DFT results

SiO2 (silica) in I-42d / hybrid DFT (HSE06) / calculated Eg^dir 7.73 eV [experiment: SiO2 (P42/mnm): optical gap = 8.75 eV (single crystal, 290 K, optical absorption threshold)]